{"formula": "Zn3Au3Si2", "sg": "Pmmm", "case": "P = 8 GPa", "xc": "PBEsol", "volume [Å³ per atom]": 14.6}
{"formula": "LuCuNBr", "sg": "P3m1", "xc": "revPBE", "volume [Å³ per atom]": 19.5}
{"formula": "In3GaP4", "sg": "R3m", "xc": "PBE", "volume [Å³ per atom]": 25.3}
{"formula": "wurtzite SiGe", "case": "+3.6% (0001) biaxial strain", "xc": "Tersoff (force field)", "volume [Å³ per atom]": 22.5}
{"formula": "CoFeNi2", "sg": "P4mm", "case": "uniaxial strain ε = -1% along [001]", "xc": "MACE-MPA-0 (machine-learned potential)", "volume [Å³ per atom]": 11.2}
{"formula": "NiSn", "sg": "Pnma", "observed": "NiSn (P63/mmc): volume = 18.18 Å³/atom (diffraction)", "xc": "PBEsol", "volume [Å³ per atom]": 16.2}
{"formula": "Pt6GaBi", "sg": "P4/mmm", "xc": "r2SCAN", "volume [Å³ per atom]": 16.3}
{"formula": "Mo2S3Se", "sg": "P2_1/m", "case": "uniaxial strain ε = +1.5% along [010]", "xc": "GFN1-xTB (tight binding)", "remark": "doubtful: it relaxed to a cell whose proportions differ from the given one's by over 8%", "volume [Å³ per atom]": 18.7}
{"formula": "In3Ga2As5", "sg": "I-4m2", "case": "-1% (100) biaxial strain", "xc": "PBE", "volume [Å³ per atom]": 26.9}
{"formula": "Ca3In", "sg": "Fm-3m", "xc": "PET-MAD-S 1.6 (machine-learned potential)", "volume [Å³ per atom]": 32.2}
{"formula": "GaAlPSb", "sg": "Pmm2", "xc": "PBEsol", "volume [Å³ per atom]": 24.3}
{"formula": "MoSi3C4", "sg": "Cm", "case": "uniaxial strain ε = -2% along [001]", "xc": "PBE", "volume [Å³ per atom]": 11.1}
{"formula": "BST50", "sg": "P4/mmm", "case": "+0.75% (100) biaxial strain", "xc": "PET-OMat-S (machine-learned potential)", "volume [Å³ per atom]": 12.8}
{"formula": "Ga2Al2P3As", "sg": "Amm2", "xc": "GFN1-xTB (tight binding)", "volume [Å³ per atom]": 22.0}
{"formula": "MoCoAl10", "sg": "R-3", "xc": "MACE-MPA-0 (machine-learned potential)", "volume [Å³ per atom]": 14.7}
{"formula": "Ni3Al4", "sg": "C2/m", "case": "+1.2% biaxial strain in the (100) plane", "xc": "PBEsol", "volume [Å³ per atom]": 14.1}